DFT results

Measurements on SnS (Pnma) find a formation enthalpy of -100 kJ/mol (298 K).
Task: estimate the rev-vdW-DF2 result for NaCl-type SnS.
Answer: formation energy per atom -0.56 eV per atom

Task: estimate the DFT (PBEsol) result for NaHgH3 in #221.
Answer: formation energy per atom 0.08 eV per atom

Q: What does DFT (r2SCAN) give for Ba2AuSbTe4 in #47?
A: The length of lattice vector a is 4.725 angstrom, the lattice parameter b is 6.512 angstrom, the c lattice constant is 9.790 angstrom, the crystal density is 6.084 g cm⁻³ and the average nearest-neighbor distance ⟨dNN⟩ is 3.228 angstrom.

Task: estimate the DFT (PBE) result for ordered Cd0.5Zn0.5F2 in #88.
Answer: crystal density 5.326 g cm⁻³, average nearest-neighbor distance ⟨dNN⟩ 2.025 angstrom, length of lattice vector a 5.325 angstrom, c lattice constant 11.16 angstrom and avg. NN distance at the Cd site (8 neighbors) 2.375 angstrom

Task: estimate the DFT (PBE) result for wurtzite CdS (ε_biax = +1% in the (0001) plane).
Answer: lowest optical phonon frequency at Γ (imaginary shown as negative) 50.69 cm⁻¹

Q: What does PET-OMAD-S (machine-learned potential) give for Al2CS in #156?
A: The incompressibility is 98 GPa.

Q: What does DFT (PBEsol) give for NbWSi in P-62m (remark: without LO-TO splitting)?
A: The maximum zone-center phonon frequency (no LO-TO splitting) is 487 cm⁻¹.

Task: estimate the DFT (PBEsol) result for alpha-GaPO4 (+3% shear deformation between [1-100] and [0001]).
Answer: E(ε) − E(0) 1.260 meV per atom and τ 1.074 GPa

Q: What does DFT (LDA) give for ordered W0.5Mo0.5Se0.5TeS0.5 in #156?
A: The hole effective mass mh* harmonically averaged over directions is 1.112 m₀.

Q: What does DFT (PBE) give for La2YLuO6 in #156 (uniaxial strain ε = +0.5% along [0001])?
A: The mean transverse strain ε_trans is -0.113 %.

Task: estimate the DFT (LDA) result for CuBrCl in #44 (remark: doubtful).
Answer: volume per atom 22.9 Å³ per atom

When unstrained FeWO4 (P2/c) is measured, the volume is 11.26 Å³/atom (diffraction).
Q: What does PET-OMat-S (machine-learned potential) give for ferberite (FeWO4) in P2/c (-0.8% uniaxial strain along [001])?
A: The volume per atom is 11.8 Å³ per atom.

Task: estimate the DFT (PBEsol) result for a free-standing 2D crystal of VS2 (uniaxial ε = -0.75% along the shortest lattice translation).
Answer: total magnetic moment per atom 0.26 μ_B/atom

Q: What does hybrid DFT (HSE06) give for cubic double perovskite Ba2AgO6I (pressure: 9 GPa)?
A: The theoretical Eg^dir is 0.914 eV.

Experiment gives unstrained Cu2ZnSnSe4 (I-42m) a volume of 22.93 Å³/atom (diffraction).
Q: What does DFT (PBE) give for Cu2ZnSnSe4 in #121 (ε_biax = +4.5% in the (001) plane)?
A: The volume per atom is 24.6 Å³ per atom.

Task: estimate the rev-vdW-DF2 result for Ru2CoAl3 in P-3m1.
Answer: density of states within about 0.2 eV of the Fermi energy 0.675 states/eV per atom

Task: estimate the DFT (PBE) result for ordered Zr1.5Ti0.5NbN3 in #6.
Answer: length of lattice vector a 5.497 angstrom, lattice parameter b 3.165 angstrom, c lattice constant 7.791 angstrom, crystal density 7.246 g cm⁻³, average nearest-neighbor distance ⟨dNN⟩ 2.197 angstrom and cell angle beta (conventional cell) 90.42 deg

Q: What does hybrid DFT (HSE06) give for a sheet of CdZnCl4 (+2% biaxial strain in its plane)?
A: The ionization potential (IP) is 8.91 eV.

Q: What does PET-OMAD-S (machine-learned potential) give for Ga3PAs2 in #156?
A: The volume per atom is 21.8 Å³ per atom.

Task: estimate the PBE+U result for NaSnNiF6 in #150.
Answer: length of lattice vector a 9.465 angstrom and c lattice constant 4.737 angstrom

Q: What does DFT (PBE) give for NiAg2Cu4 in #107 (pressure: 16 GPa)?
A: The theoretical energy band gap is 0.00 eV.

Task: estimate the PET-MAD-S 1.6 (machine-learned potential) result for ordered Ge0.875Si0.125 in #25 (biaxially strained by +3% in the (100) plane, cell otherwise fixed).
Answer: E(ε) − E(0) 18.46 meV per atom and mean in-plane stress (negative in compression) 4.114 GPa

As measured, MgZnO2 (alloy, P63mc) has a band gap of 4.5 eV (film).
Task: estimate the GW (G₀W₀@PBE) result for MgZnO2 in P4/mmm.
Answer: theoretical Eg^dir 4.182 eV

Q: What does PET-MAD-S 1.6 (machine-learned potential) give for zinc-blende GaSb in F-43m (at 2 GPa)?
A: The enthalpy relative to the wurtzite phase is -13.62 meV per atom.

Task: estimate the SevenNet-0 (machine-learned potential) result for RuNiCuAl in #99 (remark: doubtful: it relaxed to a cell whose proportions differ from the given one's by over 8%; without LO-TO splitting).
Answer: maximum zone-center phonon frequency (no LO-TO splitting) 320 cm⁻¹

Task: estimate the PBE+D3(BJ) result for ordered CdS0.5Se0.5 in #156 (ε_biax = +1.5% in the (11-20) plane).
Answer: theoretical energy band gap 0.81 eV

Task: estimate the optB88-vdW result for MnCuAl4 in #97.
Answer: density of states within about 0.2 eV of the Fermi energy 0.396 states/eV per atom, electron spin polarization in an energy window around EF 42.31 % and highest spin magnetic moment among all atomic sites 1.149 Bohr magnetons

Q: What does DFT (PBE) give for GeC in R-3m?
A: The volume per atom is 12.6 Å³ per atom.

Q: What does GLLB-SC give for ZrGe3O8 in C222?
A: The hole effective mass mh* harmonically averaged over directions is 2.695 m₀.

Q: What does DFT (LDA) give for tetragonal BaTiO3 in #99 (remark: doubtful)?
A: The hole effective mass mh* harmonically averaged over directions is 1.221 m₀.

Q: What does DFT (LDA) give for MgCo6P4 in #187 (uniaxial strain ε = +2% along [0001])?
A: The density of states within about 0.4 eV of the Fermi energy is 0.592 states/eV per atom.

Q: What does DFT (PBE) give for LiZnSb in #129 (remark: doubtful)?
A: The density of states within about 0.2 eV of the Fermi energy is 0.080 states/eV per atom.